Computed values

Within HSE, Ag3As11 (Cm) (-1% isotropic strain within the (001) plane) is found to have a distance from Ag to its farthest first-shell neighbor of 2.731 Å.
CSi3 (P-6m2) (+2.25% isotropic strain within the (0001) plane) was studied in sX-LDA, where its calculated electronic band gap equals 0.0 eV.
RbNaPtC2 (P3m1) was studied in DFT-LDA (remark: without LO-TO splitting), where its highest-frequency Γ mode without LO–TO splitting equals 1810 cm⁻¹.
AlLiO4Zn2 (I-42m) was studied in GGA-PBEsol, where its Debye temperature derived from elastic moduli equals 495.5 K.
GaY2 (I4/mmm) was studied in GGA-PBEsol, where its formation energy per atom equals -0.4 eV atom⁻¹.
ordered YAl0.5In0.5O3 (P21/c) was studied in GGA-PBEsol, where its formation energy per atom equals -3.0 eV atom⁻¹.
Within optB88-vdW, ordered Ga0.4Al0.6P0.6As0.4 (R3m) is found to have a calculated electronic band gap of 1.3 eV.
Within GAM, stannite Cu2HgSnSe4 (I-42m) (+4.5% shear strain between [001] and [110]) (remark: without LO-TO splitting) is found to have a highest-frequency Γ mode without LO–TO splitting of 204 cm⁻¹.
Within PET-OMat-S (machine-learned potential), ScRuNiGa (F-43m) is found to have an average volume per atom of 14 Å³ per atom.
rhombohedral CNi3 (+1% [11-20] uniaxial strain) was studied in GGA-PBEsol, where its DOS within ~0.2 eV of EF equals 0.653 states/eV per atom, its energy difference ΔE with respect to the unstrained lattice equals 0.477 meV/atom and its uniaxial stress (tension positive) equals 1.648 GPa.
Within PET-OMAD-S (machine-learned potential), CsKLi2S4Zr (P2) is found to have a formation energy per atom of -1.4 eV atom⁻¹.
Measurements on unstrained AlSb (F-43m) find a volume of 28.86 Å³/atom (diffraction). AlSb (P63/mmc) (+1% isotropic strain within the (0001) plane) was studied in rMS-RPBEl, where its average volume per atom equals 24 Å³ per atom.
Within r2SCAN+SOC, LaHg3Si (Fmm2) is found to have a DOS within ~0.4 eV of EF of 0.326 states/eV per atom.
Within DD-RSH-CAM, AlBLi2S4 (I-4) is found to have a calculated direct band gap of 4.825 eV.
AsAuGe (R3m) was studied in PBE0, where its calculated direct band gap equals 2.493 eV.
Sc3Al3N2O6 (C2/m) was studied in r2SCAN+D3(BJ)-ATM, where its average ε∞ equals 4.318 and its orientationally averaged refractive index in the long-wavelength limit equals 2.078.
As3Sc4Se (Cmmm) was studied in HSE (remark: without LO-TO splitting), where its highest-frequency Γ mode without LO–TO splitting equals 280 cm⁻¹.
alpha-Zr (P63/mmc) was studied in optPBE-vdW, where its DOS within ~0.4 eV of EF equals 1.219 states/eV per atom.
inverse Heusler Fe2CoSi (F-43m) (+1.5% biaxial strain in the (001) plane, other dimensions held) was studied in SCAN, where its DOS within ~0.2 eV of EF equals 0.382 states/eV per atom, its Fermi-surface average of vF equals 4.266 10⁵ m/s, its DOS spin polarization near EF equals 48.12 % and its maximum spin magnetic moment on a single atom equals 2.794 Bohr magnetons.
Within r²SCAN, AgSr2Te4Y (P2/m) (remark: doubtful) is found to have an average ε∞ of 7.192 and an orientationally averaged refractive index in the long-wavelength limit of 2.682.
RbSc2Cl7 (Cmmm) (+3% biaxial strain in the (001) plane) was studied in r²SCAN, where its lowest zone-center optical phonon frequency (negative if imaginary) equals 31.74 cm⁻¹, its average ε∞ equals 3.379 and its orientationally averaged refractive index in the long-wavelength limit equals 1.838.
Within r²SCAN, ordered Mg0.5Hg0.5S (Cm) is found to have a B0 of 53 GPa.
Within r²SCAN, ordered Sc0.25In0.5Al0.25N (R-3m) is found to have an average volume per atom of 11 Å³ per atom.
In experiments on S3Sn2 (Pnma), the volume is 23.34 Å³/atom (diffraction). Within rVV10, S3Sn2 (C2/m) is found to have an average volume per atom of 24 Å³ per atom.